First-principles data

Q: What does PET-OMat-S (machine-learned potential) give for Zr2WN3 [P-3m1, No. 164]?
A: The volume per atom is 11.4 Å3/atom.

Task: estimate the PBEsol result for YCuMnGe2 [I-4m2, No. 119] (uniaxially strained by +1.5% along [110]).
Answer: volume per atom 16.7 Å3/atom

Q: What does r2SCAN give for red lead [Pbam, No. 55] (uniaxially strained by +4.5% along [010])?
A: The volume per atom is 17.5 Å3/atom.
When unstrained Pb3O4 (P42/mbc) is measured, the volume is 18.20 Å³/atom (293 K, diffraction).

Task: estimate the optB86b-vdW result for 2H-barium nickelate [P63/mmc, No. 194] (under biaxial strain of -0.75% in the (10-10) plane).
Answer: volume per atom 13.0 Å3/atom
When unstrained BaNiO3 (P63/mmc) is measured, the volume is 13.20 Å³/atom (diffraction).

Task: estimate the Stillinger-Weber (force field) result for CdZnS2 [R3m, No. 160].
Answer: volume per atom 22.1 Å3/atom

Q: What does PET-MAD-S 1.6 (machine-learned potential) give for V5Mg [Cmmm]?
A: The volume per atom is 14.4 Å3/atom.

Task: estimate the GFN1-xTB (tight binding) result for ε-dititanium nitride (under biaxial strain of -2% in the (110) plane).
Answer: volume per atom 12.2 Å3/atom
Experimentally, unstrained Ti2N (P42/mnm) has a volume of 12.37 Å³/atom (diffraction).

Q: What does HSE03 give for TiV2C2N [C2, No. 5]?
A: The volume per atom is 9.0 Å3/atom.

Q: What does HSE06+D3 give for zirconium disulfide [P63mc, No. 186] (under biaxial strain of -4.5% in the (0001) plane)?
A: The volume per atom is 21.8 Å3/atom.

Q: What does PBEsol give for sodium zinc antimonide [P-6m2, No. 187]?
A: The volume per atom is 26.8 Å3/atom.
Experimentally, NaZnSb (P4/nmm) has a volume of 24.61 Å³/atom (diffraction).

Q: What does PET-OMat-S+D3(BJ) (machine-learned potential) give for B6Sb5P [P31m, No. 157]?
A: The volume per atom is 16.6 Å3/atom.

Q: What does r2SCAN give for RbPtO6Cl [P312] (+1% uniaxial strain along [0001])?
A: The volume per atom is 14.8 Å3/atom.